orthorhombic Mg2Cd3Hg3S8 [P222, no. 16]
functional: DFT (PBE)
mean atomic volume: 25.6 Å3/atom

MoSe2, 2D sheet, under an in-plane biaxial strain of +1.5%
functional: DFT (PBE)
WF: 5.21 eV

PbBe3O4 [P-62c]
functional: DFT (PBE)
me*: 1.58 m₀

tetragonal MoGeSi [I4mm, no. 107], (001) biaxial strain, ε = +3%
functional: DFT-LDA
remark: doubtful
density of electronic states g(E) within roughly 0.2 eV on either side of the Fermi level: 0.134 states/eV per atom

rhombohedral Fe3PtNi3 [R3m, no. 160], (0001) biaxial strain, ε = -1.2%
functional: DFT-LDA
density of electronic states g(E) within roughly 0.2 eV on either side of the Fermi level: 0.955 states/eV per atom
spin polarization around the Fermi energy: -61.39 %
largest atomic spin magnetic moment: 2.694 Bohr magnetons

trigonal TaW3S7Se [P3m1, no. 156], (0001) biaxial strain, ε = -3%
functional: PBE+D3(BJ)
mean atomic volume: 17.1 Å3/atom

half-Heusler YPtBi
functional: DFT-LDA
mean atomic volume: 24.1 Å3/atom

demicheleite-(Cl) (BiSCl), uniaxially strained by +2% along [010]
functional: PBE+D3(BJ)
mean atomic volume: 25.3 Å3/atom
expt.: unstrained BiSCl (Pnma): volume 25.79 Å³/atom (diffraction)

monoclinic Pb2Sn8Se5Te5 [Cm, no. 8], (001) biaxial strain, ε = -2.4%
functional: PET-MAD-S 1.6 (machine-learned potential)
elastic strain energy: 6.651 meV per atom
average of the two in-plane principal stresses (tension taken as positive): -1.478 GPa

trigonal ScGe2SbTe5 [P3m1, no. 156]
functional: DFT (PBE)
harmonic average of the effective mass of holes over crystal directions: 0.117 m₀

trigonal Ga5InN6 [P3m1, no. 156]
functional: PET-OMAD-S+D3(BJ) (machine-learned potential)
enthalpy of formation: -0.54 eV per atom

tetragonal Ga2AlAs3 [I-4m2, no. 119]
functional: PET-OMAD-S (machine-learned potential)
mean atomic volume: 22.8 Å3/atom

cubic TiCo [Pm-3m, no. 221], (001) biaxial strain, ε = -0.75%
functional: MEAM (force field)
remark: without LO-TO splitting
top zone-centre optical mode: 309 cm-1

h-BN [P63/mmc], +1.5% uniaxial strain along [1-100], other dimensions held
functional: rVV10
elastic strain energy: 5.332 meV per atom
σ_uniaxial (tensile > 0): 12.46 GPa

skutterudite PrOs4P12
functional: DFT (PBEsol)
enthalpy of formation: -0.69 eV per atom

Eu14Ga3As9P3 [R3]
functional: PBE+U
lattice parameter a: 12.82 Å
c: 16.99 Å

hexagonal Li2PbSi [P63/mmc, no. 194]
functional: DFT (PBEsol)
calculated Eg: 0.00 eV

rutile SnO2 [P42/mnm, no. 136], (110) biaxial strain, ε = +2.4%
functional: HSEsol
remark: doubtful: it includes the strain energy of another functional's geometry
elastic strain energy: 41.73 meV per atom

trigonal Pt2SSe3 [P3m1, no. 156], uniaxially strained by +2.4% along [11-20], zero transverse strain
functional: r2SCAN meta-GGA
remark: doubtful
density of electronic states g(E) within roughly 0.2 eV on either side of the Fermi level: 0.156 states/eV per atom

orthorhombic SiGeO4 [Pmn21, no. 31]
functional: DFT (PBE)
calculated Eg: 2.56 eV

SnPtSe4 [P2/m], on the lattice of SnPtS4
functional: PBE+D3(BJ)
avg. NN distance rNN: 2.519 Å
average nearest-neighbor distance at the 3-coordinate Se site: 2.572 Å

trigonal GaAlN2 [P3m1, no. 156]
functional: DFT (PBEsol)
harmonic average of the effective mass of holes over crystal directions: 0.676 m₀

cubic perovskite YAlO3
functional: DFT (PBE)
single-crystal elastic constant C44: 146.6 GPa

cubic PbTiO3 [Pm-3m, no. 221], Pmmm prior to relaxation
functional: DFT-LDA
mean atomic volume: 11.7 Å3/atom
expt.: PbTiO3 (P4mm): volume 12.63 Å³/atom (diffraction)

tetragonal K2ClBr [P4mm, no. 99]
functional: rSCAN
remark: doubtful: it includes the strain energy of another functional's geometry
enthalpy of formation: -2.07 eV per atom

rhombohedral CrVCl6 [R3, no. 146]
functional: rev-vdW-DF2
enthalpy of formation: -1.33 eV per atom

tetragonal MgLaYO4 [I4mm, no. 107], at a pressure of 6 GPa
functional: DFT-LDA
remark: doubtful
harmonic average of the effective mass of holes over crystal directions: 1.648 m₀

orthorhombic MnPd2Ni [Pmm2, no. 25]
functional: DFT-LDA
net magnetic moment μ: 1.00 μB/atom

trigonal FeWS3Se [P3m1, no. 156], at a pressure of 0.5 GPa
functional: rev-vdW-DF2
net magnetic moment μ: 0.28 μB/atom

cubic VFe2Be [Fm-3m, no. 225]
functional: DFT (PBEsol)
mean atomic volume: 10.0 Å3/atom

monoclinic WMoO6 [P21/m, no. 11], +2% biaxial strain in (001), no Poisson relaxation
functional: rVV10
me*: 0.79 m₀

cubic Ba2LuSbO6 [Fm-3m, no. 225]
functional: MACE-MPA-0 (machine-learned potential)
mean atomic volume: 14.9 Å3/atom